When SrTiO3 (P63/mmc) ((0001)-plane biaxial strain: +3.6%) is calculated with r2SCAN+D3(BJ), the electron band mass is 0.69 mₑ. Experimentally, SrTiO3 (Pm-3m) has an electron mass of 1.5 mₑ (a cyclotron mass, at a low temperature, by quantum oscillations, on electron-doped single crystals).

When Ti4S2Se3Te3 (P3m1) is calculated with DFT-LDA, the atomic volume is 22 Å³/atom.

We ran GGA-PBEsol on Au2Cu2BiSb (I4mm) and found that its calculated density is 12.48 g/cm³, its mean nearest-neighbor separation is 2.704 Å, its cell parameter a is 4.176 Å and its mean distance between the bismuth site and the 9 closest atoms is 2.950 Å.

We ran GGA-PBE on Ge7Sn (Amm2) and found that its E_form is 0.0 eV atom⁻¹.

We ran GGA-PBEsol on Ag3Cu3Sn2 (Amm2) (+0.8% biaxial strain in the (001) plane) and found that its longest center-to-vertex distance in the Ag coordination polyhedron is 3.032 Å and its εzz (z normal to the (001) plane) is -1.097 %.

When α2-Ti3Ga is calculated with PET-OMat-S (machine-learned potential), the frequency of the lowest Γ-point optical mode (negative values denote imaginary frequencies) is 95.86 cm^-1.

We ran GGA-PBEsol on Mg2Cd2Te3Se (C2) (ε_biax = -1.5% in the (001) plane, all other strains zero) and found that its electron band mass is 0.13 mₑ.

We ran PET-MAD-S 1.6 (machine-learned potential) on TaW6 (I4/mmm) ((001)-plane biaxial strain: -1.5%) and found that its atomic volume is 16 Å³/atom.

When Li2Pt (P6/mmm) is calculated with r²SCAN, the E_form is -0.5 eV atom⁻¹.

We ran rev-vdW-DF2 on GeSc2Sb2Te7 (P-3m1) and found that its calculated density is 5.888 g/cm³, its mean nearest-neighbor separation is 2.949 Å, its cell parameter a is 4.200 Å, its cell parameter along the c axis is 23.98 Å and its mean distance between the scandium site and the 6 closest atoms is 2.957 Å.

When CoGa3 (P42/mnm) (-0.5% uniaxial strain along [001]) is calculated with r²SCAN (remark: doubtful: the average over energy may be far from the value at the Fermi level itself, and can even change the other way), the average DOS within approximately ±0.4 eV of the Fermi level is 0.307 states/eV per atom.

When body-centered cubic Au is calculated with CHGNet 0.3.0 (machine-learned potential), the atomic volume is 18 Å³/atom. Experiment gives Au (Fm-3m) a volume of 16.88 Å³/atom (293 K, diffraction).

When Cd5S3Se2 (R3m) is calculated with DFT-LDA, the harmonic mean of the directional hole effective masses is 0.191 mₑ.

When HSbTe3 (R-3) is calculated with vdW-DF-cx, the average DOS within approximately ±0.2 eV of the Fermi level is 0.513 states/eV per atom.

We ran rSCAN on a two-dimensional crystal of HfSnS4 and found that its electron affinity is 6.4 eV.

We ran GGA-PBE on PtCu2Al (P2/m) and found that its E_form is -0.4 eV atom⁻¹.